First-principles data

In2AlAs2Sb (P-3m1), -1% isotropic strain within the (0001) plane by MACE-MPA-0 (machine-learned potential) => average volume per atom 23 Å^3/atom
InCrO2 (C2/m), -0.75% biaxial strain in the (010) plane by DFT (r2SCAN) => unit-cell edge length a 5.112 Å, cell length b 3.015 Å, lattice constant c 6.705 Å, volumetric mass density 6.599 g/cm^3, mean NN distance 2.054 Å, minimum first-shell distance around In 2.235 Å
β-HgS (F-43m) by vdW-DF-cx => modulus of rigidity (Hill average) 9.28 GPa, E_VRH 26.49 GPa, ΔE relative to P3221 52.17 meV atom⁻¹, polycrystalline transverse sound velocity 1.119 km s⁻¹, Debye temperature from elastic wave velocities 127.7 K [experiment: HgS (cinnabar, P3121): transverse speed of sound 1.27 km/s; HgS (phase not stated): Debye temperature 152 K (calorimetric, extrapolated to 0 K)]
Hf4TiAl3 (Fmmm), +3% biaxial strain in the (001) plane by DFT (r2SCAN) => theoretical band gap 0.0 eV
GaSCl (R3m) by N12 => theoretical minimum direct energy gap 2.721 eV
hexagonal tungsten monocarbide (P-6m2) by MACE-MPA-0 (machine-learned potential) => average volume per atom 10 Å^3/atom [experiment: volume 10.38 Å³/atom (diffraction)]
CrBiTe2 (R-3m), at 4.5 GPa by hybrid DFT (HSE06) => magnetic moment per atom 0.0 μB per atom
YCuS2 (C2/m) by SCAN => average electron effective mass 0.85 m₀
Sc2SbTe (Pmmn) by DFT (PBEsol) => Debye temperature from elastic wave velocities 304.4 K
CsScS2 (R-3m) by MACE-MPA-0 (machine-learned potential) => enthalpy of formation -1.7 eV per atom
C13H12N2O2 (P-1), +2.4% isotropic strain within the (001) plane by DFT (LDA) => average electron effective mass 7.67 m₀
La4BiSbSe2 (P2/m) by DFT (r2SCAN) => average volume per atom 32 Å^3/atom
NbW7 (P4/mmm), at 12 GPa by r2SCAN+SOC => theoretical band gap 0.0 eV
AsSeO (I4/mmm) by PBEsol+D3(BJ) => enthalpy of formation -0.5 eV per atom
AuTlI4 (C2/m), at 2 gigapascals by DFT (PBEsol) => R(589 nm) 29.93 %, index of refraction n for 589 nm light 1.958, k (589 nm) 1.558, index of refraction n for 193 nm light 1.319, k (193 nm) 1.489
TiHf2VO8 (C222), +1% biaxial strain in the (100) plane by DFT (r2SCAN) => unit-cell edge length a 5.391 Å, cell length b 10.14 Å, lattice constant c 5.557 Å, volumetric mass density 6.384 g/cm^3, mean NN distance 1.966 Å, minimum first-shell distance around V 1.950 Å